Calculated properties

ordered Zr$_{0.5}$Ti$_{0.5}$O$_2$ (space group P$\bar{4}$2$_1$m), +1% uniaxial strain along [001] / RS-DDH / calculated smallest direct gap: 3.969 eV [expt.: unstrained Zr0.5Ti0.5O2 (alloy, Pbcn): band gap = 3.65 eV (diffuse reflectance at room temperature)]
3R-WS$_2$, +3% shear strain between [1-100] and [11-20] / r2SCAN meta-GGA / calculated smallest direct gap: 2.053 eV [expt.: unstrained WS2 (3R, R3m): smallest direct gap = 2.06 eV (77 K, A exciton transition energy, exciton binding not added)]